1. CuGeHgNaS4 (C2, monoclinic): B3LYP calculated electronic band gap 1.90 eV
2. ilmenite-type CaO3Sn: vdW-DF3-opt2 calculated electronic band gap 2.89 eV [experiment: band gap 4.4 eV (powder, optical absorption)]
3. CsAuTe (Pmma), (001) surface, 21.8 Å film: DFT-HSE06 calculated electronic band gap 1.86 eV
4. AsCa2CdP (Cmc2_1, orthorhombic): DFT-HSE06 calculated electronic band gap 1.82 eV
5. Pd5Au4Bi intermetallic (P4/mmm, tetragonal), (110) slab, 7.1 Å slab: WC calculated electronic band gap 0.00 eV
6. hafnium telluride (Hf2Te), (100)-oriented film, ≈8 Å thick, Hf → Ti substitution at the outermost Hf sites: DFT-HSE06 calculated electronic band gap 0.00 eV
7. Pt2Ag intermetallic, (11-20)-oriented film, slab thickness ca. 12 Å, Miller indices {110} in the underlying cubic lattice, Cu substitution at the outermost Ag positions: DFT-r2SCAN calculated electronic band gap 0.00 eV
8. vanadium aluminum iron nitride (V6AlFeN2) (Amm2, orthorhombic): HISS calculated electronic band gap 0.00 eV
9. CSiV3 (Cmcm, orthorhombic), (110) slab, 5.8 Å slab: HISS calculated electronic band gap 0.00 eV
10. Mg3SSe2 (Cc, monoclinic), (010) slab, 6.2 Å slab: DFT-HSE06 calculated electronic band gap 3.69 eV
11. AuHgS (C2/m), (001) surface, 19.4 Å film: HSE12 calculated electronic band gap 0.00 eV
12. Br3ClI2Rb2Te (Cm, monoclinic): DFT-HSE06 calculated electronic band gap 2.52 eV